First-principles data

Cd3Hg2SeTe4 [I-4m2] | r2SCAN | ρ_calc 6.461 g/cm³ | mean distance to the closest neighbouring atom 2.798 Å | lattice constant a 4.606 Å | c-axis length 32.17 Å | Hg-site bond length averaged over the 4 nearest neighbours 2.775 Å
trigonal PtNi2Ba2 [P-3m1] | PET-OMat-S (machine-learned potential) | alloy formation enthalpy from the P-3m1 parent compounds Ba2Ni3 and Ba2Pt3 -83.89 meV/atom
rhombohedral ReLi2Cl6 [R-3] | PBEsol (remark: doubtful: it includes the strain energy of another functional's geometry) | ΔEf -1.20 eV/atom
tetragonal ordered Cd0.5Hg0.5S [I-42d], +1.5% biaxial strain in the (100) plane | HSE06 | computed Eg (direct) 1.130 eV | strain energy 1.751 meV/atom | average in-plane normal stress (+ tensile, − compressive) 0.723 GPa
cubic Li2NaAs [Fm-3m] | mBEEF | conduction-band effective mass 0.31 m₀
orthorhombic ordered ZnS0.2Te0.8 [Imm2] | PET-OMAD-S (machine-learned potential) | lowest ω_opt(Γ) (< 0 if imaginary) 43.16 cm⁻¹ | orientation-averaged phonon thermal conductivity at 300 K 7.963 W/m·K | directionally averaged lattice thermal conductivity at 300 K without isotope scattering 8.187 W/m·K
zinc-blende AlAs [F-43m], -3% uniaxial strain along [110] | optB88-vdW | V/N 23.1 A^3/atom; vs observed: unstrained AlAs (F-43m): volume = 22.67 Å³/atom (diffraction)
cubic Sc4Sb3Se [Pm-3m] | HSE06 | ΔEf -1.29 eV/atom
ScAg3As2O8 [C2/m], +2% uniaxial strain along [010] | LDA | computed Eg (direct) 1.132 eV
tetragonal Cu3Ir [I4/mmm] | HSE06 (remark: doubtful: it includes the strain energy of another functional's geometry) | ΔEf 0.18 eV/atom
RbKScF5 [Pmmm] | TM | ΔEf -3.44 eV/atom
CaSc2Rh3 [P4/mmm], on the lattice of CaSc2Pt3 | PET-OMat-S (machine-learned potential) | lowest ω_opt(Γ) (< 0 if imaginary) 67.77 cm⁻¹
Ca3PIBr2 [P4/mmm] | HSE06 | elastic stiffness coefficient c13 13.71 GPa | elastic stiffness coefficient c33 90.17 GPa | elastic stiffness coefficient c44 19.13 GPa | polycrystalline Poisson's ratio ν (Hill average) 0.231 | longitudinal sound speed in the polycrystalline material 4.479 km s⁻¹ | S-wave velocity of the polycrystalline material 2.649 km s⁻¹
trigonal Cu2PbSrAs2 [P-3m1] | BEEF-vdW | V/N 22.9 A^3/atom
cubic Cs2SiH6 [Fm-3m] | LDA (remark: without LO-TO splitting) | highest optical phonon frequency at Γ 1745 cm⁻¹
trigonal GeSe2 [P3_121] | HSE06 | ρ_calc 4.626 g/cm³ | mean distance to the closest neighbouring atom 2.376 Å | lattice constant a 6.215 Å | c-axis length 7.421 Å | average nearest-neighbor distance around Se (CN = 2) 2.381 Å; vs observed: GeSe2 (amorphous): density = 4.22 g/cm³
monoclinic AuAg2K3Cl6 [C2/m] | PBEsol | average nearest-neighbor distance around Au (CN = 2) 2.255 Å | average nearest-neighbor distance around Ag (CN = 2) 2.299 Å
cubic Cu4ScMg [F-43m], +2% uniaxial strain along [111] | HSE06 | lowest ω_opt(Γ) (< 0 if imaginary) 104.0 cm⁻¹
rhombohedral CuCsCl2 [R-3m] | PBEsol | computed Eg (direct) 3.408 eV
trigonal CdPb2SSe2 [P-3m1] | PET-OMat-S (machine-learned potential) (remark: without LO-TO splitting) | highest optical phonon frequency at Γ 199 cm⁻¹
rhombohedral GaAl2Sb3 [R3] | HSE06 | computed energy gap 1.10 eV
tetragonal ZnAu2GeTe4 [I-4] | PET-OMAD-S (machine-learned potential) | ΔEf -0.06 eV/atom
BaPb2S3 [P-3m1] | HSE06 | computed Eg (direct) 1.858 eV
rhombohedral perovskite GaLaO3, at 15 GPa | HSE06 | computed energy gap 6.17 eV; vs observed: GaLaO3 (Pnma) at ambient pressure: band gap = 4.4 eV
tetragonal Al2GeS [I-42d], -1% biaxial strain in the (110) plane | PBEsol | lowest ω_opt(Γ) (< 0 if imaginary) 84.69 cm⁻¹
monoclinic AlAuPdMg2 [C2/c] | MACE-MPA-0 (machine-learned potential) | shear modulus (VRH average) 29.66 GPa | Hill Young's modulus EH 79.32 GPa | frequency of the highest optical mode at Γ in the computed cell 344.0 cm⁻¹ | alloy formation enthalpy from the Immm parent compounds Mg2Pd2Al and Mg2Au2Al -18.25 meV/atom | polycrystalline Poisson's ratio ν (Hill average) 0.337 | longitudinal sound speed in the polycrystalline material 4.204 km s⁻¹
hexagonal TiNa2F6 [P-62m] | PBEsol | conduction-band effective mass 2.51 m₀
epsilon-InAu3, +1.5% biaxial strain in the (001) plane | MACE-MPA-0 (machine-learned potential) | lowest ω_opt(Γ) (< 0 if imaginary) 28.52 cm⁻¹
T′-CuLa2O4 [I4/mmm], +1% biaxial strain in the (110) plane | PBEsol | lowest ω_opt(Γ) (< 0 if imaginary) 117.6 cm⁻¹
rhombohedral Ga2In2N3Sb [R3m], at 4 GPa | LDA | electronic density of states near the Fermi level (within about 0.2 eV) 0.159 states/eV per atom
hexagonal ZnNaSb [P6_3/mmc] | PBEsol | ΔEf -0.27 eV/atom
cubic Rh3Nb [Pm-3m], -3% biaxial strain in the (111) plane | LDA (remark: without LO-TO splitting) | highest optical phonon frequency at Γ 276 cm⁻¹